When In3GaN3As (space group Pm) is calculated with r2SCAN meta-GGA, the V/N is 17.2 Å³ per atom.

When In3GaSe4 (space group P3m1, No. 156) (ε_biax = -3% in the (0001) plane) is calculated with PBE+D3(BJ) (remark: without LO-TO splitting), the ω_max(Γ) is 269 cm⁻¹.

When IrSn2 (space group Fm-3m, No. 225) is calculated with rSCAN, the DOS within ~0.2 eV of EF is 0.396 states/eV per atom and the average vF is 8.177 10⁵ m/s.

When Mn2TlP3 (space group P-6m2, No. 187) (P = 9 GPa) is calculated with DFT (PBE), the total magnetic moment per atom is 0.30 μB/atom.

When PbAl2HfO6 (space group R32, No. 155) is calculated with DFT (PBEsol) (remark: doubtful: it includes the strain energy of another functional's geometry), the ΔEf is -2.70 eV/atom.

When LiMn2N2F2 (space group Cm) (+1% biaxial strain in the (001) plane) is calculated with PBE+U (remark: not the ground state), the largest on-site spin moment is 4.097 μ_B.

When SiGe (space group P6_3mc, No. 186) (using the SiSn cell parameters) is calculated with DFT (PBE), the G_VRH is 36.36 GPa, the polycrystalline Young's modulus (Hill) is 64.13 GPa, the elastic constant C11 is 69.44 GPa, the elastic constant C12 is -6.71 GPa, the elastic constant C13 is -11.15 GPa and the elastic constant C33 is 74.76 GPa.

When Cs2LiVS4 (Fddd) is measured, the volume is 29.98 Å³/atom (diffraction). We ran DFT (PBEsol) on Cs2LiVS4 (space group Fddd, No. 70) and found that its V/N is 29.7 Å³ per atom.

When Ti2AgAl5 (space group P2, No. 3) is calculated with EAM (force field), the V/N is 17.3 Å³ per atom.

We ran LAK on LaYO3 (space group Cm, No. 8) and found that its calculated VBM–CBM gap is 4.00 eV.

When MoPt (space group P-6m2, No. 187) is calculated with r2SCAN meta-GGA, the DOS within ~0.2 eV of EF is 0.702 states/eV per atom and the average vF is 5.986 10⁵ m/s.

We ran DFT (PBE) on a sheet of W2S3Se (+3% uniaxial strain along a shortest lattice vector, other dimensions held) and found that its calculated VBM–CBM gap is 1.72 eV.

We ran r2SCAN meta-GGA on Mg3ZnO4 (space group P2/m, No. 10) and found that its K0 is 173 GPa.

We ran PBE+D3(BJ) on Zn3S2Se (space group C222, No. 21) and found that its G_VRH is 38.62 GPa, its polycrystalline Young's modulus (Hill) is 99.82 GPa, its νH is 0.292, its longitudinal wave speed cL in a polycrystal is 5.080 km/s and its polycrystalline shear wave velocity is 2.752 km/s.

When Ta3Al (space group Pm-3n, No. 223) is calculated with DFT (PBEsol), the ρ is 13.85 g/cc, the average nearest-neighbor distance is 2.651 Å, the lattice parameter a is 5.151 Å and the ⟨d⟩ from the Ta site to its 14 NNs is 2.993 Å.

When Ge3Si7 (space group Cm, No. 8) is calculated with HSE06@PBE, the calculated min. direct gap is 1.387 eV.

We ran DFT (PBE) on K4AgAuBi2 (space group C2/m, No. 12) (ε_biax = +0.5% in the (100) plane) and found that its calculated VBM–CBM gap is 0.83 eV.

We ran DFT (PBE) on Na2FeO4 (space group Cmcm, No. 63) (ε_biax = -2.4% in the (001) plane) and found that its maximum first-shell bond length around iron is 1.664 Å and its out-of-plane strain normal to (001) is 1.774 %.

We ran HSE06 hybrid DFT on Ca2PH (space group P-6m2, No. 187) (P = 6 GPa) and found that its calculated VBM–CBM gap is 2.17 eV.

When Ta5Pt3Si8 (space group Pm, No. 6) (ε_biax = +0.75% in the (001) plane) is calculated with r2SCAN meta-GGA, the V/N is 15.2 Å³ per atom.

When MgCu2 (Fd-3m) is measured, the volume is 14.42 Å³/atom (diffraction). When MgCu2 (space group Fd-3m) is calculated with PBE+D3, the V/N is 13.8 Å³ per atom.

When Pt3SSe5 (space group P3m1, No. 156) (ε_biax = +2% in the (0001) plane) is calculated with rev-vdW-DF2, the V/N is 20.3 Å³ per atom.

When MnFe3 (space group P4/mmm, No. 123) is calculated with DFT (PBE), the DOS within ~0.2 eV of EF is 1.112 states/eV per atom, the average vF is 2.578 10⁵ m/s, the spin polarization ratio near the Fermi energy is 49.12 % and the largest on-site spin moment is 2.159 μ_B.

We ran r2SCAN meta-GGA on Ru8CuAl7 (space group I4/mmm, No. 139) and found that its V/N is 13.2 Å³ per atom.

We ran rev-vdW-DF2 on B2CSe (space group P3m1, No. 156) and found that its V/N is 11.0 Å³ per atom.

We ran r2SCAN meta-GGA on AgCu3Ni2Sn2 (space group Pmm2, No. 25) (+0.75% axial strain in the [100] direction) and found that its lattice parameter a is 4.041 Å, its b is 4.031 Å, its lattice parameter c is 7.031 Å, its ρ is 9.474 g/cc, its average nearest-neighbor distance is 2.633 Å and its shortest Ag–neighbor distance in the first coordination shell is 2.727 Å.

We ran SevenNet-0 (machine-learned potential) on WMo2N3 (space group P-3m1) and found that its V/N is 10.3 Å³ per atom.

When Au2ZnSiSe4 (space group I-4, No. 82) is calculated with r2SCAN meta-GGA, the ΔEf is -0.30 eV/atom.

We ran DFT (PBEsol) on a sheet of Al2SeS (-2% biaxial strain in its plane) (remark: doubtful) and found that its electron effective mass is 0.50 m_e.

We ran DFT-LDA on Zn2STe (space group P3m1, No. 156) (ε_biax = -0.75% in the (11-20) plane) and found that its total energy per atom referenced to zero strain is 0.995 meV/atom and its ⟨σ∥⟩ (tension positive) is -0.925 GPa.

We ran r2SCAN meta-GGA on TiO2 (space group Pbcn, No. 60) (using the SnO2 cell parameters) and found that its average nearest-neighbor distance is 1.896 Å and its ⟨d⟩ from the Ti site to its 6 NNs is 2.081 Å.

Experimentally, BN (F-43m) has a volume of 5.91 Å³/atom (diffraction). We ran DFT-LDA on BN (space group Fmm2, No. 42) and found that its V/N is 8.8 Å³ per atom.